Calculated properties

Crystal	Space group	System	Theory	Remark	Result	lab value
VSi2O6	#15	-	DFT (PBEsol)	-	net magnetic moment 0.1 μB per atom	-
MnCaBaTe3	#63	point defect Mn_Te^{0} (6-fold site), 36-atom cell, μ_i = μ_i(pure element)	DFT (PBEsol)	not the ground state	formation energy 5.8 eV	-
SnGeS3	#14	sheet, 2-layer	sX-LDA	-	theoretical band gap 2.0 eV	bulk SnGeS3 (P21/c): band gap = 2.23 eV
MgH2OCl2	Pnma	(100) surface, 4.4 Å film	BLYP	doubtful: it includes the strain energy of another functional's geometry	surface energy 0.2 J/m²	-
CuAgO2	#194	point defect H_i^{0}, 32-atom simulation cell	r2SCAN meta-GGA	-	largest shift of a host atom 0.556 Å	-
TaZrN3	#62	-	r²SCAN+D3(BJ)-ATM	-	formation energy -1.5 eV per atom	-
Hg2Ag4SeSI4	#8	-	RS-DDH	-	theoretical band gap 2.4 eV	-
CaAs2(010) surface	#11	7.5 Å thick layer	HSE06 hybrid DFT	doubtful	work function 4.1 eV	-
AuScCaTe3	#11	-	HSEsol	-	theoretical widest gap near the Fermi level 0.579 eV; theoretical gap between filled and empty levels 0.579 eV	-
ThNa2F6	#162	-	PET-MAD-S 1.6 (machine-learned potential)	-	elastic constant C44 33.82 GPa; Poisson's ratio (Hill average) 0.305; longitudinal speed of sound in a polycrystal 3.714 km/s; transverse speed of sound in a polycrystal 1.968 km/s; elastic Debye temperature 262.2 K	-
Co6IrTa	#123	point defect In_Ir, site fraction 1/4	r²SCAN+rVV10	-	density of states within about 0.4 eV of the Fermi level 0.855 states/eV per atom; spin polarisation near the Fermi level -54.63 %; net spin moment of the cell 32.41 μB; largest spin moment on one atom 1.758 μB	-
CuAuLaCa	#216	point defect La_Au^{0}, 32-atom cell, μ_i = μ_i(pure element)	DFT (PBEsol)	-	formation energy 2.8 eV	-